DFT results

Within r²SCANh, rhombohedral CuO₃Ta [R-3c] is found to have a calculated min. direct gap of 1.76 eV, a calculated band-gap energy (incl. SOC) of 1.67 eV, a volumetric mass density of 8.87 g/cm³ and an E_hull (compound itself excluded from the hull) of 77 meV/atom. Measurements on it find a band gap of 2.23 eV (powder, diffuse reflectance).

Within HSE06 hybrid DFT, rhombohedral HgMgTe₂ [R3m] is found to have a calculated min. direct gap of 1.03 eV.

rhombohedral MoO₆Sc₃ [R-3] was studied in HSE06 hybrid DFT, where its calculated min. direct gap equals 3.05 eV, its calculated band-gap energy (incl. SOC) equals 3.00 eV, its volumetric mass density equals 4.55 g/cm³ and its E_hull (compound itself excluded from the hull) equals 38 meV/atom.

trigonal BiCaCl₆K [P-31c] was studied in HSE06 hybrid DFT, where its calculated min. direct gap equals 5.27 eV, its volumetric mass density equals 2.76 g/cm³ and its E_hull (compound itself excluded from the hull) equals -12 meV/atom.

La2ZrO5 [Pnma] was studied in HSE06 hybrid DFT, where its calculated min. direct gap equals 5.26 eV, its calculated band-gap energy (incl. SOC) equals 5.25 eV, its volumetric mass density equals 5.99 g/cm³ and its E_hull (compound itself excluded from the hull) equals 21 meV/atom.

tetragonal HoNbO₆Sr₂ [I4/m] was studied in HSE06 hybrid DFT (remark: 4f levels left out), where its calculated min. direct gap equals 4.89 eV.

orthorhombic CaGeMgO₄ [Pnma] was studied in HSE06 hybrid DFT, where its calculated min. direct gap equals 5.53 eV and its calculated band-gap energy (incl. SOC) equals 5.53 eV.

monoclinic gadolinium orthosilicate was studied in HSE06 hybrid DFT, where its calculated min. direct gap equals 6.60 eV and its calculated band-gap energy (incl. SOC) equals 6.38 eV. Measurements on it find a band gap of 5.95 eV.

orthorhombic BiGaMg₂N₄ [Pmn2₁] was studied in HSE06 hybrid DFT, where its calculated min. direct gap equals 1.55 eV.

tetragonal Al₂CuLiTe₄ [I-4] was studied in HSE06 hybrid DFT, where its calculated min. direct gap equals 2.63 eV.

Within r²SCANh, monoclinic CuNbO₃ [C2/m] is found to have a calculated min. direct gap of 2.04 eV and a volumetric mass density of 4.96 g/cm³. In the lab, CuNbO3 (C2/m) shows a smallest direct gap of 2.09 eV (powder, diffuse reflectance).

monoclinic BiCl₆Er [C2] was studied in HSE06 hybrid DFT (remark: 4f levels left out), where its calculated min. direct gap equals 5.09 eV and its calculated band-gap energy (incl. SOC) equals 4.01 eV.